First-principles data

Mg2SnTe3 (space group P-3m1)
functional: MACE-MPA-0 (machine-learned potential)
mean atomic volume: 28.9 Å³/atom

orthorhombic NbPd₂ (space group Immm), 6 GPa
functional: PBEsol
mean atomic volume: 14.9 Å³/atom

C2N4O4Se3 (space group C2/c)
functional: r2SCAN+D3(BJ)
mean atomic volume: 16.0 Å³/atom

Ti3Te4 (space group R-3)
functional: PET-OMat-S (machine-learned potential)
mean atomic volume: 28.7 Å³/atom

trigonal AuCo₂InSn₄ (space group P3̄m1)
functional: HSE06
mean atomic volume: 20.1 Å³/atom

trigonal C₄MoSi₂Ta (space group P3m1), 4 GPa
functional: SevenNet-0 (machine-learned potential)
mean atomic volume: 11.7 Å³/atom

tetragonal O₆Pb₂ScTa (space group I4/m)
functional: MACE-MPA-0 (machine-learned potential)
mean atomic volume: 13.8 Å³/atom

rhombohedral Al₂O₆PbZr (space group R3)
functional: PBEsol
mean atomic volume: 10.7 Å³/atom

cubic As₄Cu₃Mg₃ (space group P4̄3m)
functional: PBEsol
mean atomic volume: 19.6 Å³/atom

Ba2BiPO2Te3 (space group Cm)
functional: MACE-MPA-0 (machine-learned potential)
mean atomic volume: 31.3 Å³/atom

rhombohedral Al₃Ga₂NSb₄ (space group R3m)
functional: PBEsol
mean atomic volume: 25.0 Å³/atom

3R-WS2 (space group R3m)
functional: r2SCAN+D3(BJ)
mean atomic volume: 18.0 Å³/atom
experiment: volume = 17.74 Å³/atom (diffraction)

KErO2 (space group R-3m), +0.8% uniaxial strain along [0001]
functional: PET-OMat-S (machine-learned potential)
mean atomic volume: 16.1 Å³/atom
experiment: unstrained KErO2 (R-3m): volume = 15.78 Å³/atom (diffraction)

orthorhombic Hg₈SeTe₇ (space group Pmm2), (001) plane strained biaxially by +2.4%
functional: PBEsol
mean atomic volume: 34.3 Å³/atom

tetragonal CrPd₃ (space group I4/mmm), 10 GPa
functional: TM
mean atomic volume: 13.6 Å³/atom

rhombohedral H₆PbZn (space group R3̄m)
functional: r2SCAN
mean atomic volume: 9.2 Å³/atom